Simulation summary

compound & symmetry & case & theory & remark & result & observed \\
\hline
Ti6CON & P42nm & - & PBEsol+DMFT & - & computed band-gap energy 0.00 eV & - \\
Ta$_{4}$Mo$_{3}$ & R3m, No. 160 & (11$\bar{2}$0) face, 4.5 Å thick & hybrid DFT (HSE06) & doubtful: it includes the strain energy of another functional's geometry & E$_{surf}$ 2.91 J/m^2 & - \\
MoAl$_{2}$Cu$_{3}$ & C2, No. 5 & - & DFT (LDA) & doubtful: it includes the strain energy of another functional's geometry & ΔH$_{mix}$ relative to MoAl$_{5}$ (R32) and MoCu$_{5}$ (R32) -36.57 meV per atom & - \\
VNi2Ga & P4/mmm & - & DFT (PBEsol) & - & mean atomic volume 11.8 Å3/atom & VNi2Ga (Fm-3m): volume = 12.23 Å³/atom (diffraction) \\
WAl$_{12}$ & Im$\bar{3}$, No. 204 & $\mathrm{Cd_{Al}}$, 1 of 24 replaced & AM05 & - & electronic density of states near the Fermi level (within about 0.4 eV) 0.382 states/eV per atom & - \\
MgHfPt$_{2}$Sb$_{2}$ & I$\bar{4}$2d, No. 122 & - & PET-MAD-S 1.6 (machine-learned potential) & - & lowest zone-center optical phonon frequency (negative if imaginary) 66.96 cm^-1 & - \\
Ag$_{2}$CuAl$_{2}$ & R3m, No. 160 & (11$\bar{2}$0) face, 8.6 Å thick & hybrid DFT (HSE06) & - & WF 4.05 eV & - \\
Ba$_{2}$SrCa & P4/mmm, No. 123 & $\mathrm{Y_{Sr}}$, 1 of 8 replaced & DFT (r2SCAN) & - & a-axis lattice constant 6.818 angstrom; c 4.837 angstrom; ⟨d⟩ from the doped site to its 8 NNs 4.006 angstrom; relative change in mean atomic volume -2.245 % & - \\